First-principles data

With DFT-HSE06, we obtain for Ti3V2O9 (C2/c) a formation enthalpy of -3.0 eV/atom.
Calculations on Rb2Y3BO4N2 (P63/mmc) with DFT-r2SCAN yield a formation enthalpy of -2.5 eV/atom.
Calculations on calcium metagermanate perovskite (Pnma) with r2SCANh yield a formation enthalpy of -2.5 eV/atom. In the lab, CaGeO3 (P-1) shows a formation enthalpy of -2.66 eV/atom (298 K, thermochemical tables).
Calculations on NaSc7Zr2N10 (R3m) with DFT (LDA) yield a formation enthalpy of -2.1 eV/atom.
With DFT-r2SCAN, we obtain for otavite (CdCO3) (R-3c) a formation enthalpy of -1.5 eV/atom. In experiments on it, the formation enthalpy is -750.6 kJ/mol, or -1.556 eV/atom (otavite, 298 K).
With DFT-r2SCAN, we obtain for 4H-elemental silicon a formation enthalpy of 0.0 eV/atom.
Calculations on ScZr2TlC2S2 (R3m) with DFT-r2SCAN yield a formation enthalpy of -1.1 eV/atom.
Calculations on NaB3C2N2 (Pm) with r2SCAN+rVV10 yield a formation enthalpy of -0.8 eV/atom.
Calculations on InS (indium(II) sulfide) (I4/mcm) with HSEsol yield a formation enthalpy of -0.5 eV/atom. Measurements on InS (Pnnm) find a formation enthalpy of -138.1 kJ/mol (298.15 K).
Calculations on Li5Mn11O24 (C2/m) with r2SCAN+U yield a formation enthalpy of -2.0 eV/atom.
Calculations on Sc8B8N3Cl (P3m1) with DFT-r2SCAN yield a formation enthalpy of -1.3 eV/atom.
Calculations on FeW4(N2)2(N3)22Br (P1) with r2SCAN+rVV10 yield a formation enthalpy of 0.5 eV/atom.